First-principles data

compound & symmetry & case & theory & remark & result & measured \\
\hline
VNbO$_4$ & Cmmm & -0.5% (100) biaxial strain & PBE & - & cell parameter a 6.635 Å; unit-cell parameter b 6.698 Å; lattice parameter c 2.986 Å; mass density 5.201 g/cm^3; ⟨d$_{NN}$⟩ 1.996 Å; minimum first-shell coordination distance d$_{min}$ of Nb 2.007 Å & - \\
CdMn3V4O12 & C2/m & - & PBE+U & - & cell parameter a 10.59 Å; unit-cell parameter b 7.598 Å; lattice parameter c 7.420 Å; lattice parameter β (conventional cell) 134.1 degrees & - \\
Hf2ZrTiO8 & C222 & +3% biaxial strain in the (001) plane & PBEsol & - & cell parameter a 5.718 Å; unit-cell parameter b 10.63 Å; lattice parameter c 5.357 Å; mass density 6.367 g/cm^3; ⟨d$_{NN}$⟩ 2.007 Å; minimum first-shell coordination distance d$_{min}$ of Ti 1.957 Å & - \\
FeCoNi$_2$B$_2$ & Fmm2 & uniaxially strained by -2.4% along [010] & PBEsol & - & cell parameter a 4.201 Å; unit-cell parameter b 6.869 Å; lattice parameter c 7.013 Å; mass density 8.331 g/cm^3; ⟨d$_{NN}$⟩ 2.103 Å; minimum first-shell coordination distance d$_{min}$ of Co 2.095 Å & - \\
ZrMo$_5$N$_6$ & C2/m & +1% (010) biaxial strain & PBEsol & - & cell parameter a 15.02 Å; unit-cell parameter b 2.858 Å; lattice parameter c 5.748 Å; mass density 8.820 g/cm^3; ⟨d$_{NN}$⟩ 2.159 Å; minimum first-shell coordination distance d$_{min}$ of Zr 2.242 Å & - \\
TiNbCo$_6$ & P6$_3$/mmc & - & PBE & - & cell parameter a 5.141 Å; lattice parameter c 8.375 Å & - \\
CoMnO$_3$ & R$\bar{3}$ & - & PBEsol & - & cell parameter a 4.813 Å; lattice parameter c 13.65 Å; mass density 5.889 g/cm^3; ⟨d$_{NN}$⟩ 1.872 Å; minimum first-shell coordination distance d$_{min}$ of O 1.858 Å; d$_{max}$ from O to its first coordination shell 2.112 Å & a = 4.933, c = 13.71 Å (ilmenite, 298 K) \\
PtPdSe$_2$S$_2$ & P2$_1$/c & -0.8% (001) biaxial strain & PBEsol & - & cell parameter a 5.624 Å; unit-cell parameter b 7.934 Å; lattice parameter c 5.546 Å; mass density 7.027 g/cm^3; ⟨d$_{NN}$⟩ 2.280 Å; minimum first-shell coordination distance d$_{min}$ of Pd 2.319 Å & - \\
NbWSn$_2$S$_8$ & Cm & - & PBE+D3(BJ) & - & cell parameter a 12.25 Å; unit-cell parameter b 6.829 Å; lattice parameter c 6.243 Å; mass density 5.217 g/cm^3; ⟨d$_{NN}$⟩ 2.442 Å; lattice parameter β (conventional cell) 110.1 degrees & - \\
HfSnTe4 & I-4 & +2.4% biaxial strain in the (001) plane & PBE & - & cell parameter a 6.639 Å; lattice parameter c 11.42 Å; mass density 5.329 g/cm^3; ⟨d$_{NN}$⟩ 2.761 Å; minimum first-shell coordination distance d$_{min}$ of Te 2.752 Å; d$_{max}$ from Te to its first coordination shell 2.808 Å & - \\
YSc$_4$N$_5$ & R$\bar{3}$m & - & PBEsol & - & cell parameter a 3.215 Å; lattice parameter c 39.37 Å; mass density 4.787 g/cm^3; ⟨d$_{NN}$⟩ 2.264 Å & - \\
Ba$_2$SnTiO$_6$ & P4/mmm & -2% (001) biaxial strain & PBE & - & cell parameter a 4.037 Å; lattice parameter c 8.316 Å; mass density 6.583 g/cm^3; ⟨d$_{NN}$⟩ 2.178 Å; minimum first-shell coordination distance d$_{min}$ of Ba 2.851 Å; d$_{max}$ from Ba to its first coordination shell 2.945 Å & - \\
Au3Ag3Sn2 & Amm2 & -1.2% biaxial strain in the (001) plane & PBE & - & cell parameter a 5.028 Å; unit-cell parameter b 5.914 Å; lattice parameter c 10.44 Å; mass density 12.32 g/cm^3; ⟨d$_{NN}$⟩ 2.927 Å; minimum first-shell coordination distance d$_{min}$ of Au 2.922 Å & - \\
ZrSi$_4$C$_3$Ge$_2$ & R3m & P = 6 GPa & PBEsol & doubtful: the cells may differ in a second way, such as a distortion that only some of them made, so their differences needn't come from the stated change & cell parameter a 3.050 Å; lattice parameter c 49.84 Å; mass density 4.776 g/cm^3; ⟨d$_{NN}$⟩ 2.054 Å; minimum first-shell coordination distance d$_{min}$ of C 1.846 Å; d$_{max}$ from C to its first coordination shell 1.916 Å & - \\
TiBr$_2$ & - & isolated sheet, uniaxial ε = +1.2% along the shortest lattice translation & r2SCAN & - & cell parameter a 3.469 Å; unit-cell parameter b 6.190 Å; ⟨d$_{NN}$⟩ 2.601 Å; distance between the outermost atomic planes 3.775 Å; minimum first-shell coordination distance d$_{min}$ of Br 2.576 Å; d$_{max}$ from Br to its first coordination shell 2.847 Å & - \\
InGaSe2 & - & sheet & PBEsol & - & cell parameter a 3.861 Å; ⟨d$_{NN}$⟩ 2.554 Å; distance between the outermost atomic planes 5.094 Å & - \\
SrHfBi$_2$Sb$_2$ & Aem2 & - & PBEsol & - & cell parameter a 18.63 Å; unit-cell parameter b 6.197 Å; lattice parameter c 6.073 Å; mass density 8.787 g/cm^3; ⟨d$_{NN}$⟩ 3.041 Å; minimum first-shell coordination distance d$_{min}$ of Sr 3.345 Å & - \\
Nb$_2$O$_5$ & Pmmn & - & PBE & - & cell parameter a 3.840 Å; unit-cell parameter b 13.01 Å; lattice parameter c 4.010 Å; mass density 4.408 g/cm^3; ⟨d$_{NN}$⟩ 1.864 Å; minimum first-shell coordination distance d$_{min}$ of O 1.784 Å & Nb2O5 (phase not stated): density 4.55 g/cm³ \\
3R-MoS$_2$ & R3m & +2.25% (0001) biaxial strain & PBE+D3(BJ) & - & cell parameter a 3.223 Å; lattice parameter c 17.75 Å; mass density 4.995 g/cm^3; ⟨d$_{NN}$⟩ 2.415 Å; minimum first-shell coordination distance d$_{min}$ of S 2.415 Å; d$_{max}$ from S to its first coordination shell 2.416 Å & unstrained MoS2 (3R, R3m): density 5.0098 g/cm³ (single crystal); unstrained MoS2 (rhombohedral, R3m): a = 3.16, c = 18.45 Å \\
Ti$_2$N$_2$FBr & - & isolated sheet & PBEsol & - & cell parameter a 3.166 Å; unit-cell parameter b 3.925 Å; ⟨d$_{NN}$⟩ 2.092 Å; distance between the outermost atomic planes 4.866 Å; minimum first-shell coordination distance d$_{min}$ of N 1.982 Å; d$_{max}$ from N to its first coordination shell 2.008 Å & - \\
alpha-Ta$_2$C & - & -1.2% (0001) biaxial strain & PBEsol & - & cell parameter a 3.060 Å; lattice parameter c 4.959 Å; mass density 15.44 g/cm^3; ⟨d$_{NN}$⟩ 2.169 Å; minimum first-shell coordination distance d$_{min}$ of C 2.169 Å; d$_{max}$ from C to its first coordination shell 2.169 Å & unstrained Ta2C (P-3m1): a = 3.106, c = 4.946 Å (293 K, diffraction), density 15.1 g/cm³ (298 K) \\
ordered Hf$_{1.5}$Ti$_{0.5}$NbN$_3$ & P$\bar{3}$m1 & -0.75% (0001) biaxial strain & r2SCAN & - & cell parameter a 3.120 Å; lattice parameter c 15.48 Å; mass density 10.86 g/cm^3; ⟨d$_{NN}$⟩ 2.201 Å; minimum first-shell coordination distance d$_{min}$ of N 2.185 Å; d$_{max}$ from N to its first coordination shell 2.259 Å & - \\
ZrTi & Pm-3m & at 15 GPa & PBE & - & cell parameter a 3.276 Å; mass density 6.567 g/cm^3; ⟨d$_{NN}$⟩ 2.837 Å; minimum first-shell coordination distance d$_{min}$ of Ti 2.837 Å; d$_{max}$ from Ti to its first coordination shell 2.837 Å; volumetric change -11.99 % & - \\
orthorhombic CoTe2 & Pnnm & - & rev-vdW-DF2 & - & cell parameter a 5.327 Å; unit-cell parameter b 6.272 Å; lattice parameter c 3.893 Å; mass density 8.022 g/cm^3; ⟨d$_{NN}$⟩ 2.569 Å; shortest interatomic distance involving Co 2.569 Å & a = 5.318, b = 6.319, c = 3.886 Å (single crystal, 293 K, single-crystal X-ray diffraction, on the paper's own axes), density 8 g/cm³ (marcasite, from X-ray cell) \\